Simulation summary

At the DFT-PBE level, the orthorhombic LaMnSi₂(001) surface in Cmcm, orthorhombic (8.1 Å slab) shows a net spin moment of 0.58 Bohr magnetons per atom.
At the DFT-PBE level, the (110) surface of CoAgAl2 in P4/mmm (8.2 Å film) shows a net spin moment of 0.02 Bohr magnetons per atom.
At the DFT-PBEsol level, trigonal VZrCN in P3m1, trigonal shows a net spin moment of 0.07 Bohr magnetons per atom.
According to DFT-r2SCAN, a film, in (110) orientation, of IrV (~8 Å thick, outermost Ir replaced by Pt) (remark: doubtful) has a net spin moment of 0.27 Bohr magnetons per atom.
According to DFT-PBE, YCo4Ni in Cmmm has a net spin moment of 0.97 Bohr magnetons per atom.
According to WC, rhombohedral LiMgZnMn₃O₈ in R3m, rhombohedral has a net spin moment of 0.57 Bohr magnetons per atom.
At the DFT-PBEsol level, the monoclinic IrCo(001) surface in C2/m, monoclinic (4.3 Å slab) shows a net spin moment of 1.19 Bohr magnetons per atom.
At the DFT-PBE level, the (10-11) surface of CoAl in R-3m (9.3 Å film) shows a net spin moment of 0.63 Bohr magnetons per atom.
At the DFT-PBEsol level, the ThCr2Si2-type SrCo₂P₂(101) surface (3.5 Å slab) shows a net spin moment of 0.33 Bohr magnetons per atom.
At the DFT-r2SCAN level, tetragonal Nb₃MoCo₈ in P-4m2, tetragonal shows a net spin moment of 1.16 Bohr magnetons per atom.
According to vdW-DF-cx, the L12 Pt₃Fe(111) surface (4.5 Å slab) (remark: not the ground state) has a net spin moment of 1.01 Bohr magnetons per atom.
According to DFT-PBEsol, the (110) surface of CoNiCu2 in Pmmm (4.1 Å film) has a net spin moment of 0.59 Bohr magnetons per atom.
According to DFT-r2SCAN, the (110) surface of CoNiAl2 in P4/mmm (10.2 Å film) has a net spin moment of 0.17 Bohr magnetons per atom.
According to DFT (LDA), cubic Co₃Ag in Pm-3m, cubic has a net spin moment of 1.24 Bohr magnetons per atom.
At the DFT (LDA) level, Fe2CoNi in P4/mmm shows a net spin moment of 1.86 Bohr magnetons per atom.
According to rSCAN, the orthorhombic Fe₂PtCo(110) surface in Pmmm, orthorhombic (6.3 Å slab) has a net spin moment of 2.09 Bohr magnetons per atom.
At the DFT-PBE level, the hexagonal TiNbN₂(11-20) surface in P-6m2, hexagonal (8.8 Å slab) (remark: doubtful: the run may have ended in a false, metastable or unconverged electronic or spin state) shows a net spin moment of 0.09 Bohr magnetons per atom.
According to DFT-PBEsol, a (001) film of Sr2VO4 (about 13 Å thick) has a net spin moment of 0.11 Bohr magnetons per atom.
At the DFT-PBEsol level, monoclinic FePtPd₂Ni₂ in C2, monoclinic shows a net spin moment of 0.87 Bohr magnetons per atom.
According to DFT-PBEsol, a film, in (111) orientation, of Fe₃Pt (~9 Å thick, outermost Fe replaced by Cu) has a net spin moment of 1.20 Bohr magnetons per atom.
According to AM05, the orthorhombic MnCoPdNi(110) surface in Pmm2, orthorhombic (4.3 Å slab) has a net spin moment of 1.64 Bohr magnetons per atom.
According to DFT-PBE, monoclinic Co₈Si₂VGe in Pm, monoclinic has a net spin moment of 0.20 Bohr magnetons per atom.
At the DFT-PBE level, cubic MnFeCoSi in F-43m, cubic shows a net spin moment of 1.00 Bohr magnetons per atom. Experiment gives it a saturation moment per atom of 0.925 μB (quaternary Heusler, Y-type (LiMgPdSn)).
At the DFT-r2SCAN level, L12 Ni3Pd in Pm-3m shows a net spin moment of 0.69 Bohr magnetons per atom. Experiment gives Ni0.75Pd0.25 (alloy, Fm-3m) a saturation moment per atom of 0.59 μB.